Calculated properties

Within PBEsol+DMFT, SnVO$_{4}$ in I4$_{1}$md is found to have a calculated band gap of 0.60 eV.
Within PET-MAD-S 1.6 (machine-learned potential), Cd1 Cu2 S1 Se1 Sn1 Te2 in Cm is found to have a cell volume per atom of 26.4 Å^3/atom.
AlCu$_{2}$Ru in F-43m was studied in PET-OMat-S (machine-learned potential) (remark: without LO-TO splitting), where its highest-frequency Γ mode without LO–TO splitting equals 301 cm-1.
TlTaF6 in R-3m was studied in PBEsol (remark: without LO-TO splitting), where its highest-frequency Γ mode without LO–TO splitting equals 674 cm-1.
Within HSE06, Ga$_{2}$Zn$_{2}$AlBa in P-3m1 (lattice parameters set to BaMgZn$_{2}$Ga$_{2}$ values) is found to have a density of states within about 0.2 eV of the Fermi energy of 0.428 states/eV per atom.
Within r²SCAN+SOC, AlPtTi$_{6}$ in Pm-3 is found to have a density of states within about 0.2 eV of the Fermi energy of 1.330 states/eV per atom.
Mo3P in Pm-3n was studied in HSE06 (remark: doubtful), where its density of states within about 0.2 eV of the Fermi energy equals 0.493 states/eV per atom.
Within HSE06, Sc2ZnGeN4 in I-4 is found to have a calculated band gap of 3.98 eV.
Within LAK, Ti2RhPtGa2 in P-6m2 (+0.8% biaxial strain in the (0001) plane) is found to have a density of states within about 0.2 eV of the Fermi energy of 0.544 states/eV per atom.
ZrMgN$_{2}$ in R-3m (biaxial ε$_{∥}$ = +1%, (0001) plane) was studied in GW (G0W0 from r²SCAN), where its calculated minimum direct band gap equals 3.012 eV.
In$_{4}$GaPd in P4/mmm was studied in PET-OMat-S (machine-learned potential), where its shear modulus (VRH average) equals 22.86 GPa, its aggregate Young's modulus Y (VRH) equals 59.91 GPa, its C$_{11}$ equals 82.34 GPa, its C$_{12}$ equals 38.79 GPa, its C$_{13}$ equals 39.17 GPa and its C$_{33}$ equals 75.20 GPa.
CuMoNbZr in F-43m was studied in PBEsol, where its density of states within about 0.2 eV of the Fermi energy equals 0.867 states/eV per atom, its mean Fermi velocity ⟨v$_{F}$⟩ equals 3.806 10⁵ m/s, its shear modulus (VRH average) equals 48.94 GPa, its aggregate Young's modulus Y (VRH) equals 134.2 GPa, its C$_{11}$ equals 219.7 GPa and its C$_{12}$ equals 151.1 GPa.
Within revTPSS, ZnZr$_{3}$N in Pm-3m is found to have a density of states within about 0.2 eV of the Fermi energy of 0.505 states/eV per atom.
Within r²SCAN, Ca3Ga2O6 in I4/mmm (at 9 GPa) is found to have a volume change of -5.526 %.
Within PBEsol, monoclinic HfO2 in P21/c (-1% biaxial strain in the (010) plane) is found to have a cell volume per atom of 11.1 Å^3/atom. In the lab, unstrained HfO2 (P21/c) shows a volume of 11.53 Å³/atom (diffraction).
Nb3Ru in Fm-3m was studied in MACE-MPA-0 (machine-learned potential), where its lowest zone-center optical phonon frequency (negative if imaginary) equals 186.6 cm-1.
Within LDA, diphosphorus triselenide in P-3m1 is found to have a lowest zone-center optical phonon frequency (negative if imaginary) of 90.53 cm-1.
Within r²SCAN, Al$_{4}$Ga$_{3}$InSr$_{2}$Ba$_{2}$ in I4mm (+4.5% shear deformation between [110] and [001]) is found to have a lowest zone-center optical phonon frequency (negative if imaginary) of 65.02 cm-1.
Nb$_{3}$ZrC$_{3}$ in R3m (4.5 GPa) was studied in PBEsol (remark: doubtful: the average over energy may be far from the value at the Fermi level itself, and can even change the other way), where its density of states within about 0.2 eV of the Fermi energy equals 0.587 states/eV per atom.
Pb$_{5}$Mg$_{2}$S$_{4}$Se$_{3}$ in R3m was studied in HSE06, where its calculated band gap equals 0.81 eV.
Within r²SCAN, IrTiGe in P-6m2 is found to have a ρ$_{0λ}$ within the basal plane of 14.15 10⁻¹⁶ Ω m² and a ρλ along the c-axis of 5.961 10⁻¹⁶ Ω m².
Within HISS, Cu$_{5}$Ag in P4/mmm (5 GPa) is found to have a lowest zone-center optical phonon frequency (negative if imaginary) of 79.83 cm-1.
ZnPbSn$_{2}$SeTe$_{3}$ in Amm2 was studied in r²SCAN, where its cell volume per atom equals 31.6 Å^3/atom.
HgMn$_{2}$Mg$_{3}$S$_{6}$ in P3m1 was studied in HSE06 (remark: not the ground state), where its ΔH$_{f}$ equals -1.22 eV atom⁻¹.